DFT results

Experimentally, Mo5SiB2 (I4/mcm) has a shear modulus of 151 GPa (single crystal, isotropic average of single-crystal elastic constants) and a Young's modulus of 383 GPa (single crystal, isotropic average of single-crystal elastic constants).
Q: What does DFT-PBE give for Mo5SiB2 in I4/mcm?
A: The shear modulus is 143 GPa and the Young's modulus is 364 GPa.

Task: estimate the DFT-PBE result for HgTi in P4/mmm.
Answer: shear modulus 49 GPa and Young's modulus 128 GPa

Q: What does r2SCAN+rVV10 give for HgO2Tl2 in P21/c?
A: The shear modulus is 11.6 GPa and the Young's modulus is 30.5 GPa.

Task: estimate the DFT-r2SCAN result for KRh2Sb2 in I4/mmm (no spin).
Answer: shear modulus 23 GPa and Young's modulus 59 GPa

Task: estimate the DFT-r2SCAN result for Be2CuRh3 in P4/mmm.
Answer: shear modulus 95 GPa and Young's modulus 248 GPa

Q: What does DFT-r2SCAN give for GePt6 in P4/mmm (no spin)?
A: The shear modulus is 50 GPa and the Young's modulus is 141 GPa.

Q: What does DFT-r2SCAN give for wurtzite-derived Mg2SbN3 in Cmc21?
A: The shear modulus is 65 GPa and the Young's modulus is 165 GPa.

Q: What does DFT-r2SCAN give for VAl in Cmmm (no spin)?
A: The shear modulus is 85 GPa and the Young's modulus is 216 GPa.

Q: What does DFT-r2SCAN give for ordered Cs0.5Na1.5ThF6 in P-3?
A: The shear modulus is 16.8 GPa and the Young's modulus is 45 GPa.

Task: estimate the DFT-r2SCAN result for MgCr2O4 (magnesium chromite) in Fd-3m.
Answer: shear modulus 74.6 GPa and Young's modulus 198 GPa

Q: What does DFT-r2SCAN give for BNiV in Pnma?
A: The shear modulus is 179 GPa and the Young's modulus is 443 GPa.

Q: What does DFT-r2SCAN give for B3CV in Pmn21 (no spin)?
A: The shear modulus is 234 GPa and the Young's modulus is 556 GPa.